cubic Nb2F5 in Im-3m, v_{F}⁰ center (site 2 of 2), cell size N_atoms = 42 by DFT (PBEsol) (remark: doubtful: the average over energy may be far from the value at the Fermi level itself, and can even change the other way) -> density of electronic states g(E) within roughly 0.4 eV on either side of the Fermi level 0.187 states/eV per atom
orthorhombic HfCa2O4(100) surface in Pbam, 8.5 Å thick by HISS -> electron affinity χ 3.11 eV
monoclinic ZnCd5S6 in Pm, v_{Cd}⁰ center (site 4 of 5), cell size N_atoms = 24 by DFT (PBEsol) (remark: doubtful) -> M_tot per cell 0.258 μB, maximum local spin moment 0.072 μB
tetragonal CrRb3O8 in I-42m, Mo_{Cr} center, 1-in-4 replacement by r2SCAN meta-GGA -> ΔE_sub -0.26 eV
tetragonal In2Ti4Hf2C in I4/mmm, Ti_{Hf}⁰ center, cell size N_atoms = 36 by r2SCAN+SOC -> density of electronic states g(E) within roughly 0.4 eV on either side of the Fermi level 0.942 states/eV per atom
tetragonal SnPb4Te5(110) surface in I4/mmm, 9.6 Å thick by HSE06 hybrid DFT -> computed bandgap 1.08 eV [experimental value: Pb0.8Sn0.2Te (alloy, Fm-3m): band gap 0.21 eV (300 K, p-type, near-surface region, from extrapolation of capacitance curve, electrolyte capacitance-voltage)]
Ti2Pt3Zn in C2/m by r2SCAN meta-GGA -> unit-cell parameter a 8.564 Å, b-axis lattice constant 3.955 Å, lattice constant c 10.99 Å, volumetric mass density 13.84 g/cm^3, average nearest-neighbor distance ⟨d_NN⟩ 2.723 Å, cell angle beta (conventional cell) 105.8 °
orthorhombic Zn4Ca3 in Immm by PET-MAD-S 1.6 (machine-learned potential) -> V/N 24.3 Å^3/atom
tetragonal Zn2SrP2 in I4/mmm by DFT (PBEsol) (remark: without LO-TO splitting) -> maximum zone-center phonon frequency (no LO-TO splitting) 299 cm-1 [experimental value: Zn2SrP2 (P-3m1): highest zone-centre phonon 313 cm⁻¹ (film, Raman)]
monoclinic Zn3Hg3S4Se2 in Cm, Zn_{i}⁰ center, cell size N_atoms = 36 by r2SCAN meta-GGA (remark: doubtful: a label or description may not fit the structure that was computed) -> computed largest gap near E_F 0.541 eV, computed E_LUMO − E_HOMO 0.541 eV
Ge2Si10H3, sheet by HSE06 hybrid DFT -> computed bandgap 1.28 eV
monoclinic Zn7Pd2Zr3 in C2/m, v_{Pd}⁰ center, cell size N_atoms = 36 by r2SCAN-L -> density of electronic states g(E) within roughly 0.4 eV on either side of the Fermi level 0.801 states/eV per atom
orthorhombic PtIrCaSi2 in Cmme, Ag_{Ir} center, 1-in-6 replacement by MS1 (remark: doubtful: it includes the strain energy of another functional's geometry) -> ΔE_sub 1.84 eV
tetragonal In8La2SrBa5 in I4/mmm by HSEsol -> density of electronic states g(E) within roughly 0.4 eV on either side of the Fermi level 0.528 states/eV per atom
Nb5C2 in P-1, neutral Nb vacancy (site 1 of 3), 28-atom cell, C-rich by r2SCAN meta-GGA -> ΔE_f 3.42 eV
TlInSe, (100) film, about 11 Å thick (on the ordered crystal's own axes), with K for the outermost Tl by DFT (PBEsol) -> computed bandgap 0.32 eV
tetragonal yttrium dicarbide in I4/mmm, W_{Y} center, 1-in-16 replacement by r2SCAN+SOC -> ΔE_sub 4.93 eV
famatinite-type Cu3SbSe4, Sn_{Cu} center (site 2 of 2), 1-in-12 replacement by r2SCAN meta-GGA -> density of electronic states g(E) within roughly 0.4 eV on either side of the Fermi level 0.390 states/eV per atom
YPd4Sb2 in P42/mnm, (001) surface, 10.8 Å film by DFT (PBEsol) -> work function 4.53 eV
Ca2Pt3PdGe4 in P-4m2, neutral Pd-on-Pt antisite (4-fold site), 30-atom cell by HSE06 hybrid DFT -> density of electronic states g(E) within roughly 0.4 eV on either side of the Fermi level 0.359 states/eV per atom
rhombohedral barium hafnium sulfide in R-3c by DFT (PBEsol) -> ΔE_f -1.91 eV atom⁻¹
cubic iron monosilicide in Pm-3m, Sn_{Fe} center, 1-in-16 replacement by r2SCAN meta-GGA -> unit-cell parameter a 2.776 Å, doped-site bond distance d_avg, averaged over the 8 nearest neighbours 2.589 Å, ΔV/V (per-atom volumes) 5.477 %
PbSn4Se5 in C2/m, (100) surface, 6.1 Å film by MACE-MPA-0 (machine-learned potential) (remark: doubtful: the cells may differ in a second way, such as a distortion that only some of them made, so their differences needn't come from the stated change) -> surface energy 0.28 J m-2
Pd2InAl in P4/mmm by DFT (PBEsol) -> ΔE_f -0.72 eV atom⁻¹
Zr4N in Cmce by DFT (PBEsol) -> density of electronic states g(E) within roughly 0.2 eV on either side of the Fermi level 0.776 states/eV per atom, isotropic shear modulus μ (Hill approximation) 59.70 GPa, Young's modulus E in the Hill approximation 153.5 GPa, ν_H 0.285, longitudinal wave speed c_L in a polycrystal 5.449 km s⁻¹, isotropic aggregate V_S 2.986 km s⁻¹
pyrochlore yttrium ruthenate, Sn_{Y} center, 1-in-8 replacement by DFT-LDA (remark: doubtful: the cells may be in different spin or electronic states, so their differences needn't come from the stated change) -> ΔE_sub 5.49 eV
V3CrPt4 in I4/mmm by PET-OMat-S (machine-learned potential) -> isotropic aggregate V_S 2.950 km s⁻¹, elastic Debye temperature θ_D 402.6 K
tetragonal AlInTi2 in P4/mmm by DFT (PBEsol) (remark: without LO-TO splitting) -> maximum zone-center phonon frequency (no LO-TO splitting) 327 cm-1
Pt5SnP in P4/mmm, neutral Pt vacancy (11-fold site), 28-atom cell, from the pure elements by DFT (PBEsol) -> ΔE_f 0.67 eV
Mo8P5 in Pm, Sb substituting for P (site 3 of 5), 1 in 10 by DFT (PBEsol) -> density of electronic states g(E) within roughly 0.4 eV on either side of the Fermi level 0.620 states/eV per atom
rhombohedral Au3Sr in R-3m by WC -> density of electronic states g(E) within roughly 0.2 eV on either side of the Fermi level 0.326 states/eV per atom, mean magnitude of the group velocity on the Fermi surface 8.031 10⁵ m/s
trigonal TaHfN2(10-10) surface in P-3m1, 7.7 Å thick by HSE12s -> computed bandgap 0.00 eV